Calculations on Nb4SiW [P4/mcc] with MACE-MPA-0 (machine-learned potential) yield an atomic volume of 17 Å^3/atom.
Calculations on C2K2Pd [P-3m1] (+1.2% uniaxial strain parallel to [0001]) with HSE yield a calculated band gap E_g of 2.3 eV. In the lab, C2K2Pd (P-3m1) shows an optical gap of 2.55 eV (at the absorption edge's inflection point, at an unstated temperature, by diffuse reflectance, on a powder).
With GGA-PBE, we obtain for ordered GaP0.5As0.5 [P3m1] a lowest optical phonon frequency at Γ (imaginary shown as negative) of 65.66 1/cm.
Calculations on CdInLi2 [Fm-3m] (pressure: 2 GPa) with PET-OMat-S (machine-learned potential) yield a longitudinal acoustic velocity (polycrystalline average) of 3.492 km s⁻¹, a S-wave velocity of the polycrystalline material of 1.993 km s⁻¹ and an elastic-constant Debye temperature T_D of 253.0 K.